First-principles data

monoclinic InV2O6 (C2/m)
functional: r2SCAN
ΔEf: -2.36 eV atom⁻¹

hexagonal Hf3Ti2Ge3 (P63/mcm), (11-22) slab
functional: PBEsol
specific surface energy: 2.16 J/m²

tetragonal RbAg4Cd8 (I4/mmm), (100) slab
functional: r2SCAN
hydrogen adsorption energy calculated with the r²SCAN functional: 0.052 eV
adsorption energy of CO calculated with the r²SCAN functional: -0.19 eV
difference in adsorption energy (H minus CO) at the r2SCAN level: 0.24 eV

cubic Cs2GeCl6 (Fm-3m)
functional: G0W0 with the Bethe-Salpeter equation (from r²SCAN)
calculated optical energy gap from BSE on top of G0W0: 3.72 eV
lowest G₀W₀-BSE excitation energy at Q = 0: 3.72 eV
calculated exciton binding energy Eb accounted for in the optical band gap: 1.30 eV

trigonal BaZn2As2 (P-3m1)
functional: HSE06 with spin-orbit coupling
calculated electronic band gap: 0.83 eV
experiment: BaZn2As2 (tetragonal ThCr2Si2-type (beta), I4/mmm): band gap 0.23 eV (ceramic, four-probe dc conductivity)

hexagonal ordered W0.75Mo0.25S2 (P-6m2)
functional: r2SCAN
G-modulus: 31 GPa
modulus of elasticity: 76 GPa

VSi17N24 (Pm)
functional: r2SCAN
G-modulus: 121 GPa
modulus of elasticity: 313 GPa

Y3Pd2Si3 (Cmcm), interstitial He
functional: r2SCAN
change in total cell magnetisation on addition of one helium atom: 0.00 μ_B

Heusler Ni2MnGe (Fm-3m)
functional: r2SCAN
density: 8.48 g/cm³
E_hull (compound itself excluded from the hull): 27 meV atom⁻¹
E_coh: 4.38 eV atom⁻¹
D(EF): 0.52 per eV per atom

stannite-type CuZn2GaSe4, (001) slab
functional: r2SCAN
specific surface energy: 0.57 J/m²

UAl4 (Imma), (105) surface
functional: r2SCAN
specific surface energy: 1.40 J/m²

hexagonal BaThN2 (P63/mmc)
functional: r²SCAN+rVV10
mean atomic volume: 19.4 Å^3/atom

orthorhombic ZnTi6N4 (Cmcm), neutral vacant N site
functional: r2SCAN
vacancy-induced change in total magnetic moment: 0.00 μ_B

tetragonal Fe4Al3 (I4/mmm)
functional: r2SCAN
density: 5.67 g/cm³
E_hull (compound itself excluded from the hull): 38 meV atom⁻¹
E_coh: 4.40 eV atom⁻¹
D(EF): 0.33 per eV per atom

monoclinic Fe4Co5Ge (C2/m), (31-2) slab
functional: r2SCAN
specific surface energy: 2.39 J/m²

MgAl2SiN4 (I-42m)
functional: r2SCAN
hydrogenic donor binding energy: 95.2 meV
donor Bohr radius: 9.3 angstrom
effective static dielectric constant seen by a point charge: 8.1

NaCl-type SnSe, (210) slab
functional: r²SCAN+rVV10
remark: perhaps lowered by a distortion
specific surface energy: 0.34 J/m²

orthorhombic ZnAlSbTe (Pmm2)
functional: r2SCAN
G-modulus: 28 GPa
modulus of elasticity: 71 GPa

Zr2H3 (P42/mcm)
functional: r2SCAN
density: 5.67 g/cm³
E_hull (compound itself excluded from the hull): 8 meV atom⁻¹
E_coh: 4.24 eV atom⁻¹
D(EF): 0.20 per eV per atom

In2AlN3 (Cmc21), Zn on In's site
functional: r²SCAN, against HSE06's band edges
depth of the defect's deepest level from the nearer band edge: 0.58 eV
depth of the impurity acceptor level above the top of the valence band: 0.58 eV

Co4ZnGa11 (P2/m)
functional: r²SCAN+rVV10
mean atomic volume: 15.1 Å^3/atom

hexagonal Nb2Ni3Si (P63/mmc), (0001) slab
functional: RPBE
O adsorption energy (RPBE): -1.01 eV

scheelite-type BaWO4
functional: QSGW
calculated electronic band gap: 8.52 eV

monoclinic Ag8Bi7IrF32 (C2/m), no spin
functional: r²SCAN0
density: 7.21 g/cm³